Simulation summary

GGA-PBE predicts that Cu3Au-type ScIr3 has a density of states within about 0.2 eV of the Fermi level of 1.050 states/eV per atom, a shear modulus (Hill average) of 118.3 GPa, a Young's modulus (Hill average) of 305.7 GPa, an elastic constant C11 of 335.9 GPa, an elastic constant C12 of 199.6 GPa and an elastic constant C44 of 171.1 GPa.

SCAN predicts that rhombohedral TaNbC2 (R-3m, #166) has a density of states within about 0.2 eV of the Fermi level of 0.356 states/eV per atom.

LDA gives WMo (Imma) (started as C2/m) a density of states within about 0.2 eV of the Fermi level of 0.540 states/eV per atom.

GFN1-xTB (tight binding) gives orthorhombic Si4CGe3 (Amm2, #38) a density of states within about 0.2 eV of the Fermi level of 0.158 states/eV per atom.

optB88-vdW gives trigonal GeSi2C3 (P3m1, #156) a density of states within about 0.2 eV of the Fermi level of 0.236 states/eV per atom.

r²SCAN+rVV10 gives rhombohedral La2CrFeO6 (R-3, #148) (remark: doubtful) a density of states within about 0.2 eV of the Fermi level of 1.238 states/eV per atom.

GGA-PBEsol predicts that orthorhombic TiVP2 (Imm2, #44) ((010) plane strained biaxially by +1.6%) (remark: doubtful: the smearing may have much effect on the result) has a density of states within about 0.2 eV of the Fermi level of 0.962 states/eV per atom, a mean Fermi velocity of 1.765 10⁵ m/s and a largest spin moment on one atom of 0.000 μB.

GGA-PBE predicts that L10 PtZn (P4/mmm, #123) has a density of states within about 0.2 eV of the Fermi level of 0.226 states/eV per atom and a mean Fermi velocity of 11.12 10⁵ m/s.

r²SCAN predicts that hexagonal Pt3Zn3Sn2 (P-6m2, #187) ((0001) plane strained biaxially by +3%) (remark: doubtful) has a density of states within about 0.2 eV of the Fermi level of 0.369 states/eV per atom.

rev-vdW-DF2 predicts that orthorhombic Cr2BiBr2I (Pmm2, #25) has a density of states within about 0.2 eV of the Fermi level of 0.468 states/eV per atom, a spin polarisation near the Fermi level of 83.20 % and a largest spin moment on one atom of 3.393 μB.

GGA-PBE predicts that tetragonal V2HfCN2 (I4/mmm, #139) has a density of states within about 0.2 eV of the Fermi level of 0.713 states/eV per atom.

GGA-PBEsol predicts that cubic Fe3Si (triiron silicide) (Fm-3m, #225) (using the Fe3Ga cell parameters) has a density of states within about 0.2 eV of the Fermi level of 0.783 states/eV per atom, a mean Fermi velocity of 2.754 10⁵ m/s, a spin polarisation near the Fermi level of -17.18 % and a largest spin moment on one atom of 2.554 μB. Measurements on unstrained Fe3Si (Fm-3m) find an ordered moment of 2.4 μB (for Fe).